Calculated properties

1. CaCd₃Al (space group I4mm), P = 2 GPa: HSE06 hybrid DFT N(E) within ~0.2 eV of E_F 0.385 states/eV per atom
2. Sc₂AsSe (space group P4/mmm): r2SCAN meta-GGA phonon contribution to the basal-plane electrical resistivity at room temperature 21.64 μΩ cm, c-axis electron-phonon resistivity at room temperature 18.83 μΩ cm, λ_e-ph 0.312, electron mean free path at room temperature 7.721 nm
3. Ba₂SrAl₂O₆ (space group C2/m): r2SCAN meta-GGA formation energy from the elements -2.95 eV per atom
4. Mo₂W₃N₅ (space group P6̄m2): PET-MAD-S 1.6 (machine-learned potential) lowest optical phonon frequency at Γ (imaginary shown as negative) 48.15 1/cm
5. ZnTlAlS₄ (space group I4̄): DFT (PBEsol) (remark: doubtful) mean high-frequency relative permittivity 7.374, direction-averaged lattice contribution to the thermal conductivity at room temperature 6.338 W/m·K, κ_L (⊥ c, 300 K) 6.396 W/m·K, c-axis lattice thermal conductivity at room temperature 6.222 W/m·K, average κ_L at room temperature (isotopically pure) 6.462 W/m·K, direction-averaged n(0) 2.716
6. Pt5In (space group P-62m): optB86b-vdW formation energy from the elements -0.18 eV per atom
7. alpha-tungsten trioxide (space group P4/ncc), +1% biaxial strain parallel to (001): r2SCAN meta-GGA (remark: doubtful) mean nearest-neighbor separation 1.820 angstrom, shortest O nearest-neighbour distance 1.741 angstrom
8. Zn3SSeTe (space group Imm2): PET-OMat-S (machine-learned potential) (remark: without LO-TO splitting) top zone-centre optical mode 266 1/cm
9. Zr₆Zn₂AlIn₃ (space group I4mm), cell parameters taken from Ti₆Zn₂AlIn₃: HSE06 hybrid DFT theoretical bandgap 0.00 eV
10. iron diboride (FeB₂) (space group Pnma), P = 10 GPa: PET-OMAD-S (machine-learned potential) direction-averaged lattice contribution to the thermal conductivity at room temperature 54.48 W/m·K, average κ_L at room temperature (isotopically pure) 56.53 W/m·K
11. VNi₂Pd (space group P4/mmm): r2SCAN meta-GGA net spin moment 0.29 μB per atom
12. Na₆AgAuO₂ (space group P6̄m2): r2SCAN meta-GGA m_e* 0.73 m_e
13. delafossite copper indium oxide (space group R3̄m), uniaxial [0001] strain of +1%: PET-MAD-S 1.6+D3(BJ) (machine-learned potential) atomic volume 13.5 Å3/atom [measured: unstrained CuInO2 (R-3m): volume 13.60 Å³/atom (diffraction)]
14. GaPSSe₃ (space group P1), +1.5% biaxial strain parallel to (001): DFT (PBEsol) static relative permittivity 10.4
15. K₂TiNbO₆ (space group Fm3̄m): r2SCAN meta-GGA density ρ 4.196 g/cc, mean nearest-neighbor separation 2.141 angstrom, unit cell dimension a 7.929 angstrom, avg. NN distance at the Ti site (6 neighbors) 1.973 angstrom
16. AuIn₂ (space group C2/c): r2SCAN meta-GGA N(E) within ~0.2 eV of E_F 0.350 states/eV per atom
17. silicon carbide (SiC) (space group P4₂/mnm), uniaxial [100] strain of -2%: PBE0 theoretical bandgap 3.71 eV [measured: unstrained SiC (phase not stated): band gap 2.3 eV (298 K, one of two polymorphs)]
18. In2SeBr4 (space group I4/mmm): HSE06 hybrid DFT atomic volume 36.3 Å3/atom
19. TiSn₃S₇Se (space group R3m): rSCAN (remark: doubtful: it includes the strain energy of another functional's geometry) formation energy from the elements -0.69 eV per atom
20. aluminum thiophosphate (AlPS₄) (space group I4̄): PET-OMAD-S (machine-learned potential) lowest optical phonon frequency at Γ (imaginary shown as negative) 95.58 1/cm
21. Sc₂ZrGaN (space group P4/mmm): r2SCAN meta-GGA atomic volume 16.9 Å3/atom
22. MgCd₄Se₅ (space group I4̄m2): MGGAC hole eff. mass (directional harmonic avg.) 0.454 m_e
23. Sr₃Ca₃CoCu₂Al₃ (space group Cm), P = 1 GPa: DFT (PBEsol) (remark: without LO-TO splitting) top zone-centre optical mode 313 1/cm
24. Sn₇Si (space group R3m), +0.75% biaxial strain parallel to (112̄0): r²SCAN+SOC N(E) within ~0.2 eV of E_F 0.045 states/eV per atom
25. Cu₂Ag₃ (space group Immm): EAM (force field) (remark: without LO-TO splitting) top zone-centre optical mode 193 1/cm
26. Ni2CuAl3 (space group Cmmm): HSE06 hybrid DFT theoretical bandgap 0.00 eV
27. PtBiTe (space group Pmn21): HSE06 hybrid DFT atomic volume 26.0 Å3/atom
28. copper(I) tetracyanoborate (CuBC₄N₄) (space group P4̄3m), -4.5% uniaxial deformation along [001], cell otherwise fixed: r²SCAN+D4 (remark: without LO-TO splitting) top zone-centre optical mode 2368 1/cm
29. monoclinic aluminum niobate, +3% uniaxial deformation along [010], cell otherwise fixed: DFT (PBEsol) (remark: without LO-TO splitting) top zone-centre optical mode 905 1/cm
30. Ag₃Tl₂BiO₆ (space group C2/m), +0.8% biaxial strain parallel to (100): DFT (PBEsol) atomic volume 16.8 Å3/atom
31. Pt2CuIn (space group Pmmm): r2SCAN meta-GGA atomic volume 15.4 Å3/atom
32. Rb₂InBiBr₄Cl₂ (space group P1): DFT (PBEsol) m_e* 0.28 m_e